Compound & Symmetry & Case & experiment & Functional & Remark & Theoretical band gap [eV] \\
\hline
Ba3Ge2Si2 & Immm & - & - & r2SCAN meta-GGA & - & 0.00 \\
monoclinic ordered Mg$_{0.25}$Cd$_{0.75}$Se & C2/m & +3% uniaxial strain along [100] & - & HSE06 hybrid DFT & - & 0.61 \\
FePd2PtNi4 & Pmmm & - & - & BEEF-vdW & - & 0.00 \\
Cs2Cu2HfSe4 & P2 & C222 order with 50% unlike pairs & - & HSE06 hybrid DFT & - & 2.37 \\
cubic ordered Ta$_{0.5}$Nb$_{0.5}$W$_{0.5}$Mo$_{0.5}$ & F$\bar{4}$3m & - & - & GGA-PBEsol & - & 0.00 \\
hexagonal ZrCrN$_2$ & P$\bar{6}$ & - & - & TPSS & - & 0.00 \\
orthorhombic MoB$_4$ & Immm & - & - & r2SCAN meta-GGA & - & 0.00 \\
hexagonal TaTi$_3$Se$_6$Te$_2$ & P$\bar{6}$m2 & - & - & r²SCAN+D3(BJ) & - & 0.00 \\
orthorhombic ordered Ta$_{0.5}$Nb$_{0.5}$W & Pmmm & +3% biaxial strain in the (001) plane & - & GGA-PBEsol & - & 0.00 \\
trigonal Cd$_6$S$_2$SeTe$_3$ & P3m1 & -1% uniaxial strain along [0001] & - & HSE06 hybrid DFT & - & 1.00 \\
1T-PdSe$_2$ & P$\bar{3}$m1 & +3.6% shear strain between [0001] and [1-100] & unstrained PdSe2 (Pbca): band gap 0.4 eV (thermal gap) & OFR2 & - & 0.00 \\
Pb2SeTe & Fd-3m & - & PbSe0.5Te0.5 (alloy, Fm-3m): band gap 0.3 eV (300 K, optical gap) & r2SCAN meta-GGA & - & 0.90 \\
corundum-type Mg$_4$Ta$_2$O$_9$ & P$\bar{3}$c1 & -1.5% biaxial strain in the (0001) plane & - & B3LYP & - & 6.42 \\
YFeSn & P4/nmm & on the lattice of YFeGe & - & DFT-LDA & - & 0.00 \\
hexagonal SrAgSn & P$\bar{6}$2m & - & - & HSE12s & - & 0.00 \\
cubic TaB & Fm$\bar{3}$m & on the lattice of TaC & unstrained TaB (Cmcm): band gap 0 eV (a metal, no gap) & AM05 & - & 0.00 \\
orthorhombic NiAgCuAl & Pmmm & +3% biaxial strain in the (001) plane & - & r2SCAN meta-GGA & - & 0.00 \\
rhombohedral Sn$_2$Si$_7$C & R3m & - & - & HSE06 hybrid DFT & - & 0.00 \\
tetragonal Ni$_2$Al & I4/mcm & - & - & BLYP & - & 0.00 \\
monoclinic Co$_2$PdPtFe$_8$ & C2/m & - & - & HSE12s & - & 0.00 \\
tetragonal V$_5$Mn$_4$Cu & P4/mmm & at 9 GPa & - & HSE06 hybrid DFT & - & 0.00 \\
rhombohedral TiSn$_3$S$_7$Se & R3m & +2% uniaxial strain along [0001] & - & GW (G0W0 from HSE06) & doubtful: the k-points may have missed a band edge, or a crossing of bands & 1.59 \\
tetragonal AuAlTe$_2$ & I$\bar{4}$2d & - & - & MN12-SX & - & 1.22 \\
trigonal In$_2$Al$_4$P$_3$Sb$_3$ & P3m1 & - & - & TM & - & 0.00 \\
hexagonal Sc$_3$CuSiS$_7$ & P6$_3$ & +3.38% shear strain between [1-100] and [11-20] & - & GGA-PBEsol & - & 1.53 \\
monoclinic C$_4$H$_3$BrN$_2$ & P2$_1$/c & - & - & r²SCAN+D4 & - & 3.36 \\
monoclinic ordered HfSe$_{2.5}$S$_{0.5}$ & Pm & on the lattice of Ti2Se5S & - & HSE06+D3(BJ) & - & 0.00 \\
trigonal VPtS$_3$Se & P3m1 & spins ferromagnetic & - & rev-vdW-DF2 & - & 0.00 \\
tetragonal ordered Sr$_{0.5}$Ca$_{0.5}$F$_2$ & P4/mmm & -3% biaxial strain in the (001) plane & - & DD-RSH-CAM & - & 13.14 \\
rhombohedral ScGe$_3$BiTe$_6$ & R3m & at 4 GPa & - & v2-sregTM & - & 0.00 \\
monoclinic ordered Hg$_{0.2}$Zn$_{0.8}$S$_{0.4}$Te$_{0.6}$ & Cm & -2.25% biaxial strain in the (001) plane & - & HSE06 hybrid DFT & - & 1.46 \\
orthorhombic ordered Mg$_{0.2}$Zn$_{0.8}$S$_{0.8}$Te$_{0.2}$ & Imm2 & - & - & M05 & - & 2.82 \\